Simulation summary

compound & space group & case & functional & remark & result & lab value \\
\hline
monoclinic In$_{3}$AuO$_{6}$ & C2/m & - & HSE06 hybrid DFT & - & volume 14.3 Å³/atom & - \\
tetragonal Ru$_{2}$Ba$_{3}$O$_{7}$ & I4/mmm & pH: 7 & a Pourbaix diagram (r2SCAN, with tabulated energies of ions and oxides) & - & driving force to decompose in water at pH 7 and 1.23 V 0.38 eV per atom; share of its atoms other than O and H that dissolve or leave as gas at pH 7 and 1.23 V 60 %; volume of the solids with oxygen that it turns into at pH 7 and 1.23 V, over its own 0.4 & - \\
Ba9Ca17SnO27 & P3m1 & no spin & r2SCAN0 & - & density 4.73 g/cm³ & - \\
β-V$_{2}$O$_{5}$ & - & - & r2SCAN+rVV10 & - & energy of formation -2.49 eV/atom & V2O5 (Pmmn): formation enthalpy -373 kcal/mol, or -2.311 eV/atom (298 K) \\
tetragonal Zn$_{2}$Co$_{6}$CN & P4/mmm & - & r2SCAN meta-GGA & - & volume 10.3 Å³/atom & - \\
kotulskite (PdTe) & - & (10-10)-oriented surface & DFT-LDA & - & work function 4.98 eV & - \\
YAl3C3 & P63/mmc & - & r2SCAN+rVV10 & - & volume 12.5 Å³/atom & - \\
tetragonal V$_{5}$Si$_{3}$ & - & - & r2SCAN meta-GGA & - & shear modulus 135 GPa; Young's modulus 331 GPa & shear modulus 101 GPa, Young's modulus 257 GPa (D8m) \\
c-Zr3N4 & I-43d & interstitial Sc & r2SCAN meta-GGA & - & volume that one added Sc atom takes up 166.8 Å³; change of the cell's net moment with one Sc atom added 0.00 μB & - \\
CdAlSbTe & Pmn21 & (010) surface & r2SCAN+rVV10 & - & ionization energy 5.01 eV & - \\
(010) orthorhombic Co$_{2}$Sm$_{3}$Ge$_{3}$ surface & Cmcm & ISPIN = 1 & DFT (PBEsol) & - & work function 2.71 eV & - \\
orthorhombic ZrSc$_{2}$N$_{3}$ & Immm & pair: Sc Zr & a learned potential, in random cells that it relaxed and DFT didn't & - & ordering energy by a learned potential, in cells that it relaxed and DFT didn't 2 meV per atom & - \\
(01-15) rhombohedral HfSc$_{2}$N$_{2}$ surface & R-3m & - & r2SCAN meta-GGA & - & work function 2.92 eV & - \\
tetragonal SnGa$_{4}$Sb$_{2}$S & I-42m & - & r2SCAN+rVV10 & - & energy of formation -0.23 eV/atom & - \\
trigonal As$_{3}$Te$_{2}$Se & P-3m1 & - & r2SCAN+D4 & - & energy of formation 0.02 eV/atom & - \\
tetradymite Bi$_{2}$Te$_{2}$S & - & - & optB86b-vdW & - & density 7.39 g/cm³; energy above competing phases -14 meV/atom & density 7.237 g/cm³ (tetradymite, natural mineral) \\
K2NbF6 & P-3m1 & - & r2SCAN+rVV10 & - & energy of formation -3.29 eV/atom & - \\
AuSbTe & C2/m & (100) surface & r2SCAN+rVV10 & on (100), nearest to Sb and Te & barrier to splitting gaseous H2 in the try's functional 1.52 eV; barrier to splitting adsorbed H2 in the try's functional 1.59 eV; transition-state energy for splitting H2 in the try's functional 1.52 eV & - \\
alpha-Ta$_{5}$Si$_{3}$ & I4/mcm & dilute solid solution of silver & r2SCAN meta-GGA & - & heat of solution of Ag 1.65 eV; heat of solution of Ag at saturation 1.65 eV; change of volume by one atom of Ag 1.0 Å³ & - \\
orthorhombic Ir$_{2}$Tc & Cmcm & - & r2SCAN meta-GGA & - & shear modulus 200 GPa; Young's modulus 509 GPa & - \\
tetragonal Ge$_{2}$SiO$_{6}$ & P4$_{2}$/mnm & - & HSE06 hybrid DFT & - & energy of formation -2.03 eV/atom & - \\
(102) tetragonal Pd$_{2}$ThSi$_{2}$ surface & I4/mmm & - & r2SCAN meta-GGA & - & work function 3.70 eV & - \\
monoclinic Sc$_{7}$AuB$_{24}$O$_{48}$ & C2 & - & r2SCAN meta-GGA & - & density 2.84 g/cm³; energy above competing phases 57 meV/atom; cohesive energy 6.70 eV/atom & - \\
(110) cubic Bi$_{3}$Sc$_{4}$ surface & I-43d & - & r2SCAN meta-GGA & - & surface energy 0.89 J/m2 & - \\